Computed values

vacancy-ordered double perovskite rubidium hexachlorostannate, -1% uniaxial strain parallel to [001] by DFT (PBEsol) => lowest optical-branch frequency at the BZ center (negative for an imaginary mode) 15.96 cm^-1, mean clamped-ion dielectric constant 2.970, directionally averaged long-wavelength refractive index 1.724, linear birefringence (e-ray index minus o-ray index) 0.000 [experimental value: unstrained Rb2SnCl6 (Fm-3m): refractive index 1.665 (powder, at 589 nm, grain immersion in white light)]
InB₃N₃P [R3m] by r2SCAN meta-GGA => lowest optical-branch frequency at the BZ center (negative for an imaginary mode) 93.63 cm^-1
Nb2ZnC [P63/mmc], -1% biaxial strain in the (10-10) plane by PET-OMat-S (machine-learned potential) => lowest optical-branch frequency at the BZ center (negative for an imaginary mode) 59.40 cm^-1
weberite-type La3TaO7 [Cmcm] by DFT (PBEsol) => lowest optical-branch frequency at the BZ center (negative for an imaginary mode) -31.04 cm^-1, mean clamped-ion dielectric constant 4.918, directionally averaged long-wavelength refractive index 2.218
Ga₂InPd₄Sc [P4/mmm] by DFT (PBEsol) => lowest optical-branch frequency at the BZ center (negative for an imaginary mode) 55.34 cm^-1
SrMgS2O8 [R-3] by r2SCAN meta-GGA => lowest optical-branch frequency at the BZ center (negative for an imaginary mode) 102.6 cm^-1, mean clamped-ion dielectric constant 2.630, directionally averaged long-wavelength refractive index 1.622, linear birefringence (e-ray index minus o-ray index) -0.024
Al₂In₃P₃As₂ [R3m], at p = 6 GPa by DFT (PBEsol) => lowest optical-branch frequency at the BZ center (negative for an imaginary mode) 29.39 cm^-1
ZnAuTiMg [F4̄3m] by r2SCAN meta-GGA => lowest optical-branch frequency at the BZ center (negative for an imaginary mode) 100.5 cm^-1